DFT results

Compound, Symmetry, Method, Remark, Calculated E_gap [eV], lab value
Au2ThAs2, "P-3m1, No. 164", HSE06, -, 0.19, -
Ca2CdAs2, Cmc21, GW (G0W0 from r²SCAN), -, 1.86, band gap = 1.0 eV (UV/vis absorption)
W2NaO6F, "Cc, No. 9", r2SCAN, -, 1.40, -
NbMg2N3, "P-1, No. 2", HSE06, -, 2.03, -
silver antimony sulfide, "Fd-3m, No. 227", HSE06, -, 0.90, AgSbS2 (phase not stated): band gap = 1.73 eV
LiCa2Ta3O10, I-4m2, HSE06, -, 3.71, -
RbLiS, P4/nmm, r2SCAN, -, 3.43, -
Ir4Ca3Ge4, "I-43m, No. 217", r2SCAN, -, 0.00, "band gap = 0 eV (metallic, no gap)"
lanthanum sulfide iodide, "Pbca, No. 61", DD-r²SCANH with spin-orbit coupling, -, 3.41, -
rubidium beryllium fluoroborate, "R32, No. 155", DD-r²SCANH with spin-orbit coupling, -, 10.94, optical gap = 8.18 eV (UV absorption edge)
magnesium metaborate, "Pbcn, No. 60", HSE06, -, 6.99, -
Mg5CaSb4, "P-3m1, No. 164", HSE06, -, 0.83, -
Li2Br3O4Cl, "P1, No. 1", HSE06, -, 2.88, -
MgB2C2, "Pnnm, No. 58", HSE06, -, 2.25, -
ScCa2AsS2, "I4/mmm, No. 139", HSE06, -, 0.51, -
TcW4Ti2, "R-3m, No. 166", r2SCAN, -, 0.00, -
AgMoO6As, "Pnma, No. 62", HSE06, -, 3.17, -
Ge4Te3I2, "Cm, No. 8", HSE06, -, 1.28, -
Au3TeI, P21/m, HSE06, -, 0.65, -
Ga3As2SCl, "Pmn21, No. 31", vdW-DF3-opt2, -, 0.71, -
Pt3Y5, "P63/mcm, No. 193", r2SCAN, -, 0.00, -
delafossite LaCuO2, R-3m, HSE06, -, 3.87, -
BiPbSr, "P63/mmc, No. 194", r2SCAN, -, 0.00, -
VNaN2, "R-3m, No. 166", HSE06, -, 0.27, -
CsOCN, Ima2, HSE06, -, 5.99, -
HgSrGeSe4, "Ama2, No. 40", G0W0 with spin-orbit coupling, -, 2.30, band gap = 2.42 eV (powder)
CuRbS, "Cmcm, No. 63", DD-r²SCANH with spin-orbit coupling, -, 3.75, -
CdKI3, "R3c, No. 161", vdW-DF3-opt2, -, 1.12, -
HfCl2F2, P2/c, rev-vdW-DF2, -, 4.50, -
CeRb2Cl6, "Fm-3m, No. 225", HSE06, -, 3.33, -
Mo2TaN, "P4/nmm, No. 129", r2SCAN, -, 0.00, -
Al2Ho, "Fd-3m, No. 227", r2SCAN, 4f levels left out, 0.00, -